Computed values

| Crystal | Symmetry | Case | Functional | Remark | V/N [Å³/atom] | lab value |
|---|---|---|---|---|---|---|
| hexagonal InN | - | - | PBE | - | 16 | volume 15.39 Å³/atom (diffraction) |
| Ga4N3P | P-43m | - | r2SCAN | - | 13 | - |
| Nb5CN4 | R-3m | at 6 GPa | PET-OMAD-S (machine-learned potential) | - | 10 | - |
| hexagonal close-packed Ir | - | - | r2SCAN | - | 14 | Ir (Fm-3m): volume 14.15 Å³/atom (diffraction) |
| zinc-blende SnGe | - | - | GFN1-xTB (tight binding) | - | 28 | - |
| La2RuAlO6 | I4/m | -0.75% biaxial strain in the (001) plane | MACE-MPA-0 (machine-learned potential) | - | 12 | - |
| ZnSnO2 | Imma | at 4 GPa | PBE | - | 16 | - |
| Co9Ag2Cu | Pm | - | EAM (force field) | - | 12 | - |
| P3Se2S | P-3m1 | - | LDA | - | 18 | - |
| Tl2Cd2Cl3I3 | P-4m2 | - | PBE | doubtful | 38 | - |
| FePt2Ni | P4/mmm | - | EAM (force field) | - | 13 | - |
| spinel CdCr2S4 | Fd-3m | no spin | PBEsol | - | 18 | CdCr2S4 (Fd-3m): volume 19.05 Å³/atom (diffraction) |